Simulation summary

Mn3Fe3Ga2 [P-4m2] by r2SCAN → volume per atom 13.1 Å3/atom
Mg11Ni4Cd9 [Cmmm] by r2SCAN → crystal density 5.65 g/cc, signed distance to the hull of all other phases (positive above) 26 meV atom⁻¹, cohesive energy per atom 2.06 eV atom⁻¹, density of states at the Fermi level 0.36 per eV per atom
SrZrNi₂As₂ [P-3m1] by r2SCAN+rVV10 → crystal density 6.74 g/cc, signed distance to the hull of all other phases (positive above) -6 meV atom⁻¹, cohesive energy per atom 4.94 eV atom⁻¹, density of states at the Fermi level 0.34 per eV per atom
gamma-Ti3O5 [C2/c] by r2SCAN+DMFT at 600 K with a fixed double counting → magnetic-ion contribution to the states at the poorer edge of the DMFT gap (0 if there is no gap or a wide band sets it) 0.00 %
NaMgF₃ (sodium magnesium fluoride) [Pm-3m] by r2SCAN+rVV10 → theoretical band gap 7.04 eV
CaMnFeGe₂ (001) [I-4m2] by r2SCAN → E_surf 1.09 J/m2
TaNbO4 [I41] by r2SCAN → theoretical band gap 0.47 eV
ZnGaAlTe₄ [I-4] by r2SCAN+rVV10 → shear modulus 23 GPa, E 57 GPa
Y11Rh4In9 [Cmmm] by HSE06 → theoretical band gap 0.00 eV
KTeF₅ (potassium pentafluorotellurate) [Pbcm] by HSE06 → theoretical min. direct gap 7.01 eV
ScCu₂ (103) [I4/mmm] by r2SCAN → E_surf 1.78 J/m2
olivine-type Cd2GeO4 [Pnma] by r2SCAN+rVV10 → volume per atom 13.6 Å3/atom [observed: volume = 13.54 Å³/atom (diffraction)]
YCo2B2 [I4/mmm] by r2SCAN → bulk modulus B 155 GPa
Ba2PCl [R-3m] by the RPA on formation and cohesion (on r2SCAN's orbitals) → RPA cohesive energy 3.95 eV atom⁻¹, ΔE_f^RPA -1.93 eV atom⁻¹
Cr3Si-type Mo₃Pt by r2SCAN → formation energy from the elements -0.10 eV atom⁻¹
Sr3Ga4O9 [P-1] by G0W0 with the Bethe-Salpeter equation (from r2SCAN) → theoretical optical bandgap at the G0W0/BSE level 5.01 eV, lowest direct exciton energy (G0W0+BSE) 5.07 eV, theoretical exciton binding energy included in the optical gap 0.52 eV
Sr₂Al₂O₅ [Ima2] by r2SCAN → volume per atom 12.4 Å3/atom
NiMnSc₂O₆ [R3] by r2SCAN+U → bulk modulus B 185 GPa
LiAs (lithium monoarsenide) [P2₁/c] by r2SCAN → volume per atom 18.1 Å3/atom [observed: volume = 18.01 Å³/atom (diffraction)]
SrCa2(CO3)3 [P31c] by diffusion Monte Carlo on cohesion (with LDA's fixed nodes, against r2SCAN) → DMC correction to the cohesive energy -0.12 eV atom⁻¹
Si7C [P-43m] by r2SCAN → formation energy from the elements 0.19 eV atom⁻¹
Sr₃CaS₄ [Cmmm], temperature: 300 by PET-OMAD, anharmonic (SCPH), on a structure that the potential relaxed and DFT didn't → lattice anharmonicity σ at 300 K (SCPH with a machine-learned force field, zero-point effects omitted) 0.22
Fe9Ga [R-3m] by r2SCAN → net magnetization 2.30 μB per atom
Ba2S3 [I41md] by r2SCAN+rVV10 → bulk modulus B 40 GPa